Simulation summary

formula; space group; system; theory; remark; result; observed
Mo2S7SeW2; P3m1; biaxially strained by +1% in the (0001) plane; PBE+D3(BJ); -; "hole mass (harmonic mean over directions) 0.807 m_e; energy relative to the unstrained cell 2.871 meV/atom; mean in-plane stress, positive in tension 2.744 GPa"; -
MnSe; R-3m; biaxially strained by +2% in the (11-20) plane; LDA; doubtful: the gap is so narrow that the bands may be inverted; hole mass (harmonic mean over directions) 0.191 m_e; -
ordered Sc0.8In0.2N; C2/m; -; r2SCAN; -; hole mass (harmonic mean over directions) 0.541 m_e; -
ordered Sn0.2Si0.8C; Cm; -; GLLB-SC; -; hole mass (harmonic mean over directions) 0.663 m_e; -
K6ZnS4; P63mc; -0.75% uniaxial strain along [11-20]; LDA; doubtful; hole mass (harmonic mean over directions) 1.288 m_e; -
cubic BaCl2; Fm-3m; +1.5% strain along the [001] axis, no transverse cell relaxation; WC; -; hole mass (harmonic mean over directions) 1.161 m_e; -
Hf2O8TiZr; Cm; +3% strain along the [001] axis, no transverse cell relaxation; PBEsol; -; "hole mass (harmonic mean over directions) 2.829 m_e; uniaxial stress, positive in tension 9.376 GPa"; -
Ga3InSSe3; P3m1; -; GLLB-SC; -; hole mass (harmonic mean over directions) 0.366 m_e; -
Sn3SiO8; P2; +1% uniaxial strain along [100]; PBE; doubtful; hole mass (harmonic mean over directions) 2.226 m_e; -
CoF2; P42/mnm; -; PBE; not the ground state; "hole mass (harmonic mean over directions) 4.037 m_e; largest spin moment on one atom 2.643 μB"; ordered moment = 2.57 μB (for Co, at a low temperature)
AlGa2N3; Immm; +1% [001] uniaxial strain; LDA; -; "hole mass (harmonic mean over directions) 0.597 m_e; energy relative to the unstrained cell 1.188 meV/atom; uniaxial stress, positive in tension 4.385 GPa"; -
β-Cu2HgI4; -; -2.4% [110] uniaxial strain; GFN1-xTB (tight binding); -; "hole mass (harmonic mean over directions) 1.247 m_e; energy relative to the unstrained cell 2.091 meV/atom; uniaxial stress, positive in tension -0.843 GPa"; -